Formula & Space group & System & measured & Functional & Remark & Result \\
\hline
TiVGe & Pmmn & - & - & PET-OMAD-S (machine-learned potential) & doubtful: it relaxed to a cell whose proportions differ from the given one's by over 8% & lowest optical phonon at the zone centre (negative if imaginary) 122.4 cm⁻¹ \\
Rh4Ni & I4/m & - & - & AM05 & - & density of states within about 0.2 eV of the Fermi level 1.531 states/eV per atom \\
ordered Cd$_{0.6}$Zn$_{0.4}$Te & Imm2 & - & - & PET-OMat-S+D3(BJ) (machine-learned potential) & without LO-TO splitting & highest zone-center phonon frequency 182 cm-1 \\
Cd$_{2}$NH & R$\bar{3}$m & - & - & DFT-LDA & - & lowest optical phonon at the zone centre (negative if imaginary) -551.8 cm⁻¹ \\
CdZnSSe & R3m & - & - & r²SCAN & - & lowest optical phonon at the zone centre (negative if imaginary) 28.39 cm⁻¹ \\
GaCl & C2/m & - & - & optPBE-vdW & - & lowest optical phonon at the zone centre (negative if imaginary) 50.70 cm⁻¹ \\
MgY3O & Pm-3m & on the lattice of MgLa3O & - & HSE & - & density of states within about 0.2 eV of the Fermi level 0.486 states/eV per atom \\
β-ZrSi & Cmcm & +1% (010) biaxial strain & - & OFR2 & doubtful & mean Fermi velocity 4.453 10⁵ m/s \\
rock-salt SrO & Fm-3m & +1.2% shear strain between [001] and [110] & unstrained SrO (NaCl type, Fm-3m): smallest direct gap = 5.79 eV (single crystal, 2 K, direct gap at X point) & N12 & - & calculated smallest direct gap 3.459 eV \\
IrRhZnGa & F-43m & - & - & r²SCAN & - & electron-phonon coupling constant λ 0.111; electrons' mean free path at 300 K 38.15 nm \\
KNaMg2Si4O10F2 & C2/m & -3% uniaxial strain along [100] & unstrained KNaMg2Si4O10F2 (C2/m): volume = 12.02 Å³/atom (diffraction) & r²SCAN & - & volume 11.9 Å³/atom \\
magnesite (MgCO$_{3}$) & R$\bar{3}$c & (0001) in-plane biaxial strain of +1.5%, no out-of-plane cell relaxation & - & PET-OMat-S (machine-learned potential) & - & energy relative to the unstrained cell 4.187 meV/atom; mean in-plane stress, positive in tension 4.424 GPa \\
MgCd$_{2}$P$_{2}$ & P$\bar{3}$m1 & - & - & WC & - & volume 20.3 Å³/atom \\
Mg$_{2}$Zn$_{2}$SeS$_{3}$ & C2 & - & - & r²SCAN & - & static dielectric constant 7.5 \\
CaNi$_{2}$SiAs & I4mm & - & - & GGA-PBEsol & - & bulk modulus 111 GPa \\
BaSr$_{3}$Cu$_{4}$Sb$_{4}$ & C2/m & - & - & HSE & - & energy of mixing from BaCuSb and SrCuSb in the P63/mmc structure 4.256 meV/atom \\